DFT results

With r2SCAN+rVV10, we obtain for a two-dimensional crystal of 4H-CdI₂ (P6₃mc, hexagonal) (2 layers) a VBM depth below vacuum of 6.59 eV.
Calculations on the (1 0 0) facet of ordered PtGe₀.₅Si₀.₅ (Pmn2₁, orthorhombic) (7.3 Å film) with LDA yield a work function Φ of 5.02 eV.
Calculations on In incorporated on the Mg sublattice in ordered Mg₀.₇₅Zn₀.₂₅O (Pm-3m, cubic) (1 in 12) with r2SCAN+D3(BJ) (remark: doubtful) yield a net magnetic moment of the simulation cell (spin only) of 0.366 μB and a largest single-site spin moment (m_max) of 0.032 μB.
Calculations on Si incorporated on the As sublattice in ordered NbAs₀.₂₅P₀.₇₅ (Pmm2, orthorhombic) (1 in 4) with WC (remark: doubtful: it includes the strain energy of another functional's geometry) yield a substitution energy E_sub of 0.80 eV.
With GFN1-xTB (tight binding), we obtain for a neutral Si vacancy (site 2 of 2) in ordered Ge₀.₇₅Si₀.₂₅ (P3m1, trigonal) (32-atom cell) a computed occupied-unoccupied gap of 0.000 eV.
Calculations on Bi substituting for Se (6-fold site) in a sheet of Sb4SSe2Te3 (1 in 4) with LDA (remark: doubtful) yield a computed widest DOS gap near the Fermi level EF of 0.434 eV.
Calculations on In incorporated on the Ir sublattice in Ir₂Pd (I4/mmm, tetragonal) (under -0.8% of biaxial strain in the (001) plane, 1 in 18) with PBEsol yield a density of states N(E) averaged over approximately EF ± 0.4 eV of 1.135 states/eV per atom.
Calculations on ordered In₀.₂₅Al₀.₆₂₅Ga₀.₁₂₅ (Fmmm, orthorhombic) with PBE yield a ρ_calc of 4.583 g/cm3, a mean NN distance of 2.901 angstrom, a lattice constant a of 6.016 angstrom, a lattice parameter b of 8.028 angstrom, a unit cell dimension c of 13.03 angstrom and an average distance d_avg from Al to the 11 nearest atoms of 2.976 angstrom.
With LDA, we obtain for the (1 0 0) facet of RuIrO₄ (P-42₁m, tetragonal) (4.5 Å film) a surface energy of 2.48 J m-2.
With PBE, we obtain for Ta₅Nb (P2/m, monoclinic) a density of states N(E) averaged over approximately EF ± 0.4 eV of 1.294 states/eV per atom.
With PBEsol, we obtain for P incorporated on the N sublattice in WC-type NbN (P-6m2, hexagonal) (1 in 18) a density of states N(E) averaged over approximately EF ± 0.4 eV of 0.143 states/eV per atom.
With rev-vdW-DF2, we obtain for the (0 0 1) facet of WMo₂ (Fmmm, orthorhombic) (13.4 Å film) a work function Φ of 4.72 eV.
Calculations on ordered NbAl₂.₅Ga₀.₅ (C222, orthorhombic) with PBE yield an average distance d_avg from Al to the 12 nearest atoms of 2.833 angstrom.
Calculations on D023 HfAl₃ with MACE-MPA-0 (machine-learned potential) yield an atomic volume of 16.9 Å3/atom.
Calculations on orthorhombic GeS with rVV10 yield a lattice constant a of 10.82 angstrom, a lattice parameter b of 3.727 angstrom, a unit cell dimension c of 4.410 angstrom, a ρ_calc of 3.911 g/cm3, a mean NN distance of 2.487 angstrom and an average interlayer distance d of 5.408 angstrom. Measurements on GeS (Pnma) find a = 10.494, b = 3.642, c = 4.305 Å (orthorhombic layered, single crystal, 300 K, single-crystal XRD, on the paper's own axes) and a density of 4.24 g/cm³ (orthorhombic).
Calculations on HfZr₂CN₂ (I4mm, tetragonal) with SevenNet-0 (machine-learned potential) yield a Hill shear modulus of 116.6 GPa, an E_VRH of 301.4 GPa, a C11 of 388.6 GPa, a C12 of 200.3 GPa, a C13 of 130.8 GPa and a C33 of 478.3 GPa.